- WTaGeSi3 in Amm2: r2SCAN+SOC density of states within about 0.2 eV of the Fermi level 0.228 states/eV per atom
- tetragonal Hg$_2$SiGeP$_4$ in I$\bar{4}$: LDA lowest optical phonon at the zone centre (negative if imaginary) 43.09 cm⁻¹
- orthorhombic Ga$_3$TlO$_4$Cl$_4$ in Fmm2: HSE06+D3(BJ) volume 16.8 Å³ per atom
- orthorhombic GaPtNiCa$_2$ in Imm2, at 6 GPa: r2SCAN+rVV10 volume 18.6 Å³ per atom
- tetragonal Ti$_2$Ba$_3$Te$_6$ in I4/mmm: PBEsol lowest optical phonon at the zone centre (negative if imaginary) 25.16 cm⁻¹
- K2Na2HgAs2 in R-3m: PET-MAD-S 1.6 (machine-learned potential) elastic constant C11 30.80 GPa, elastic constant C12 8.47 GPa, elastic constant C13 10.41 GPa, elastic constant C33 41.25 GPa, elastic constant C44 0.18 GPa
- trigonal Ti$_2$CN$_4$ in P$\bar{3}$m1: PET-OMAD-S (machine-learned potential) volume 10.3 Å³ per atom
- Co2CuAl in I4/mmm: PBEsol theoretical band gap 0.00 eV
- monoclinic Ge$_4$Si$_3$C in Pm: r2SCAN+SOC density of states within about 0.4 eV of the Fermi level 0.113 states/eV per atom
- KTaAs2 in I-42d, +1.6% biaxial strain in the (001) plane: PET-OMat-S (machine-learned potential) lowest optical phonon at the zone centre (negative if imaginary) 24.40 cm⁻¹
- monoclinic Ag$_4$PdNiY$_6$ in C2/m: r²SCAN volume 22.6 Å³ per atom
- tetragonal Al$_2$SnFe$_3$ in P4/mmm, on the lattice of Fe3GaAl2: HSE03 (remark: doubtful: the cell isn't fully relaxed) density of states within about 0.2 eV of the Fermi level 0.442 states/eV per atom, spin polarisation near the Fermi level -57.74 %, largest spin moment on one atom 2.669 μB
- orthorhombic Ga$_2$InSb$_3$ in C222$_1$: PET-OMat-S (machine-learned potential) elastic Debye temperature 216.1 K
- orthorhombic P$_4$Se$_3$O$_4$ in Amm2: HSE06 (remark: doubtful: it relaxed to a cell whose proportions differ from the given one's by over 8%) theoretical band gap 0.00 eV
- LiRuF6 in P312, +3% biaxial strain in the (11-20) plane, other dimensions held: r2SCAN+D3(BJ) net moment 0.38 μB per atom
- trigonal MoRe$_2$S$_5$Te in P3m1: N12 net moment 0.05 μB per atom
- hexagonal Nb$_4$TaZrN$_6$ in P$\bar{6}$m2: r2SCAN+SOC energy of formation -1.38 eV per atom
- LiTaIrAl in F-43m, at 4 GPa: r²SCAN lowest optical phonon at the zone centre (negative if imaginary) 178.8 cm⁻¹, mean electronic relative permittivity 18.42, long-wavelength refractive index (mean over directions) 4.292, birefringence (extraordinary less ordinary index) 0.000
- hexagonal CaCsP in P$\bar{6}$2m: optB88-vdW volume 32.6 Å³ per atom
- orthorhombic PdV$_5$ in Cmmm, at 4.5 GPa: r²SCAN (remark: without LO-TO splitting) top optical phonon 302 cm⁻¹
- hexagonal BaPtO3 in P63mc: HSEsol+SOC theoretical band gap 3.51 eV
- cubic Sr$_2$AlNbO$_6$ (strontium aluminum niobate) in Fm$\bar{3}$m, -0.8% uniaxial strain along [110]: HSE06+BSE binding energy of the lowest direct exciton 0.699 eV, refractive index at 589 nm with excitons 2.196
- Zr6InZn in Pm-3: SevenNet-l3i5 (machine-learned potential) bulk modulus 82 GPa
- L12 CrPt3 in Pm-3m, +1.5% biaxial strain in the (110) plane: MS2 volume 14.6 Å³ per atom [experiment: unstrained CrPt3 (Pm-3m): volume = 14.52 Å³/atom (diffraction)]
- Ti2MoC2Si in P-6m2: PET-MAD-S 1.6 (machine-learned potential) shear modulus (Hill average) 113.4 GPa, Young's modulus (Hill average) 283.3 GPa, elastic constant C11 318.1 GPa, elastic constant C12 116.2 GPa, elastic constant C13 134.9 GPa, elastic constant C33 286.4 GPa
- chalcopyrite copper aluminum diselenide: ωB97X theoretical smallest direct gap 6.785 eV [experiment: band gap = 2.67 eV (chalcopyrite, 298 K)]
- hexagonal AlSe (aluminum monoselenide) in P6$_3$/mmc: HSE06+D3(BJ) (remark: doubtful: it includes the strain energy of another functional's geometry) energy relative to the R3m structure 325.1 meV/atom
- ThOsH6 in R-3m, +2% biaxial strain in the (10-10) plane: LDA+SOC theoretical smallest direct gap 2.254 eV
- CuAsSe in P-3m1: PBEsol resistivity times mean free path, ρλ (along c) 27.45 10⁻¹⁶ Ω m²
- orthorhombic YAlO$_3$ (yttrium orthoaluminate) in Imma, -3% uniaxial strain along [100], other dimensions held: r²SCAN lowest optical phonon at the zone centre (negative if imaginary) 88.00 cm⁻¹, mean electronic relative permittivity 3.942, long-wavelength refractive index (mean over directions) 1.985 [experiment: unstrained YAlO3 (orthorhombic distorted perovskite (Pbnm), Pnma): electronic permittivity = 3.625 (single crystal, along b, 300 K, spectroscopic ellipsometry); unstrained YAlO3 (orthorhombic, Pnma): refractive index = 1.938 (single crystal, at 589 nm, birefringent)]
- rhombohedral IrMn$_3$Hf$_2$ in R$\bar{3}$m, -2% biaxial strain in the (11-20) plane: SevenNet-0 (machine-learned potential) (remark: not the ground state; doubtful: it relaxed to a cell whose proportions differ from the given one's by over 8%) lowest optical phonon at the zone centre (negative if imaginary) 76.59 cm⁻¹
- InAlSe3 in Cc: HSE06 lattice constant a 6.910 Å, lattice constant b 12.31 Å, lattice constant c 6.802 Å, density 4.500 g/cm³, mean distance to the nearest neighbour 2.405 Å, β of the conventional cell 105.0 °